{"compound": "Ba4SrTe5", "space_group": "I4/mmm", "method": "DFT-HSE06", "cell length a [Å]": 4.940, "unit cell dimension c [Å]": 34.87, "density [g/cm3]": 4.977, "⟨d_NN⟩ [Å]": 3.446}
{"compound": "NaRhF6", "space_group": "R-3", "system": "(0001) plane strained biaxially by -2.4%", "expt.": "unstrained NaRhF6 (R-3): a = 5.24, c = 14.62 Å (powder XRD)", "method": "DFT-r2SCAN", "cell length a [Å]": 5.016, "unit cell dimension c [Å]": 15.04, "density [g/cm3]": 3.646, "⟨d_NN⟩ [Å]": 1.918, "smallest first-neighbour distance of rhodium [Å]": 1.866, "distance from rhodium to the furthest atom in its first coordination sphere [Å]": 1.866}